{"formula": "hexagonal YPd2Sb", "sg": "P63/mmc, hexagonal", "xc": "r²SCAN+SOC", "theoretical electronic band gap [eV]": 0.00}
{"formula": "tetragonal YRuSn3", "sg": "I4mm, tetragonal", "case": "(100) slab, 9.3 Å thick", "xc": "r²SCAN+SOC", "theoretical electronic band gap [eV]": 0.00}
{"formula": "VIr2Al8", "sg": "Immm", "xc": "HSE06", "theoretical electronic band gap [eV]": 0.00}
{"formula": "YPt3P", "sg": "I4mm", "xc": "HSE06", "theoretical electronic band gap [eV]": 0.00}
{"formula": "monoclinic V5Al2", "sg": "C2/m, monoclinic", "xc": "OFR2", "theoretical electronic band gap [eV]": 0.00}
{"formula": "monoclinic Pt3Pd7", "sg": "C2/m, monoclinic", "case": "(100) slab, 20.6 Å thick", "xc": "r²SCAN+SOC", "theoretical electronic band gap [eV]": 0.00}
{"formula": "rhombohedral Mn3Si", "sg": "R-3m, rhombohedral", "measured": "Mn3Si (Fm-3m): band gap 0 eV (metallic, no gap)", "xc": "HSE06", "theoretical electronic band gap [eV]": 0.00}
{"formula": "tetragonal La2Ni2In", "sg": "P4/mbm, tetragonal", "case": "(100) slab, 11.3 Å thick", "measured": "bulk La2Ni2In (P4/mbm): band gap 0 eV (a metal, no gap)", "xc": "WC", "theoretical electronic band gap [eV]": 0.00}